According to r2SCAN+rVV10, Sr2TiSnO6 (I4/m) has a mean atomic volume of 12.5 Å³ per atom.

At the PBEsol level, cubic MgO2 ((001) biaxial strain, ε = -0.5%) shows a mean atomic volume of 9.4 Å³ per atom.

According to LDA, tetragonal zircon BiVO4 (I41/amd) has a mean atomic volume of 13.9 Å³ per atom. In experiments on it, the volume is 14.63 Å³/atom (diffraction).

At the HSE06+D3 level, β-GaS (P63/mmc) shows a mean atomic volume of 22.0 Å³ per atom. In the lab, it shows a volume of 21.57 Å³/atom (diffraction).

According to HSE06, KNaCu2TeSe (C2/m) has a mean atomic volume of 24.5 Å³ per atom.

At the r²SCAN level, Sb3AlAs4 (P3m1) (remark: doubtful: it relaxed to a cell whose proportions differ from the given one's by over 8%) shows a mean atomic volume of 33.9 Å³ per atom.

According to HSE06, Ti2InN (R-3m) has a mean atomic volume of 14.1 Å³ per atom.

According to r²SCAN, zircon-type ScPO4 has a mean atomic volume of 10.5 Å³ per atom. Measurements on it find a volume of 10.50 Å³/atom (diffraction).

According to r²SCAN, MgSc4Zr (P4/mmm) has a mean atomic volume of 24.1 Å³ per atom.

At the B3LYP level, Sr2Sc3InO8 (Cm) shows a mean atomic volume of 13.1 Å³ per atom.

At the rev-vdW-DF2 level, MgTiPt6 (P4/mmm) shows a mean atomic volume of 15.2 Å³ per atom.

According to PBEsol+D3, HgSiF6 (R-3) has a mean atomic volume of 11.8 Å³ per atom.

According to HSE06, Ti3NbCN3 (P4/mmm) has a mean atomic volume of 9.8 Å³ per atom.

According to PBEsol, BaHfIrAl (F-43m) has a mean atomic volume of 19.8 Å³ per atom.

At the PBEsol level, Cs2YbCl4 (I4/mmm) (at 1.5 GPa) shows a mean atomic volume of 32.3 Å³ per atom.

At the r²SCAN level, Rb3KI8 (Cm) shows a mean atomic volume of 50.9 Å³ per atom.

At the rVV10 level, Ga4TeSeS2 (Cm) (-1% biaxial strain in the (100) plane) shows a mean atomic volume of 25.6 Å³ per atom.

At the MACE-MPA-0+D3(BJ) (machine-learned potential) level, AlIn3GeO8 (Cm) shows a mean atomic volume of 12.4 Å³ per atom.

At the HSEsol level, Ti3MoCu2 (P4/mmm) shows a mean atomic volume of 14.5 Å³ per atom.

According to PBEsol, Sr2Pd2FeRuGe4 (C222) has a mean atomic volume of 18.5 Å³ per atom.

At the PBEsol level, Sc2Mn3Ir (R-3m) shows a mean atomic volume of 14.1 Å³ per atom.

At the PBEsol level, YScAlN3 (P3m1) (+2% [0001] uniaxial strain) shows a mean atomic volume of 11.4 Å³ per atom.

According to HSE06, InGa4AsSb4 (R3m) has a mean atomic volume of 28.9 Å³ per atom.

According to HSE06+D3, Cu2SnBr6 (R-3) (at 8 GPa) has a mean atomic volume of 21.5 Å³ per atom.